SnSi2O6 in C2, +1.5% uniaxial strain along [100]
functional: PET-MAD-S 1.6 (machine-learned potential)
remark: without LO-TO splitting
ω_max(Γ): 1064 cm^-1

L12 Ag3In, biaxially strained by +1.6% in the (111) plane
functional: r2SCAN+D4
remark: without LO-TO splitting
ω_max(Γ): 151 cm^-1

YPtBi in F-43m, -1% uniaxial strain along [111]
functional: optB88-vdW
remark: without LO-TO splitting
ω_max(Γ): 157 cm^-1

Ge3 Sn1 in #156
functional: DFT-PBEsol
remark: without LO-TO splitting
ω_max(Γ): 269 cm^-1

Si5 Sn1 in #119
functional: DFT-PBE
remark: without LO-TO splitting
ω_max(Γ): 467 cm^-1

Cd1 Mg1 Te5 Zn3 in #160
functional: MACE-MPA-0+D3(BJ) (machine-learned potential)
remark: without LO-TO splitting
ω_max(Γ): 270 cm^-1

Ca3 In2 in #127
functional: DFT-r2SCAN
remark: without LO-TO splitting
ω_max(Γ): 186 cm^-1

N2 Nb1 Ti1 in #166
functional: DFT-PBE
remark: without LO-TO splitting
ω_max(Γ): 545 cm^-1

FeCoF4 in Cmmm, -0.8% uniaxial strain along [010]
functional: vdW-DF-C09
remark: without LO-TO splitting
ω_max(Γ): 462 cm^-1

Ga1 In1 Sb2 in #156, uniaxial strain ε = -1% along [11-20]
functional: PET-OMAD-S (machine-learned potential)
remark: without LO-TO splitting
ω_max(Γ): 200 cm^-1

MnFeSb in P-62m
functional: PET-OMat-S (machine-learned potential)
remark: without LO-TO splitting
ω_max(Γ): 264 cm^-1

6H-ZnS in P63mc
functional: PBEsol+D3
remark: without LO-TO splitting
ω_max(Γ): 364 cm^-1
expt.: ZnS (F-43m): highest zone-centre phonon 278 cm⁻¹ (at 16 K, by Raman scattering)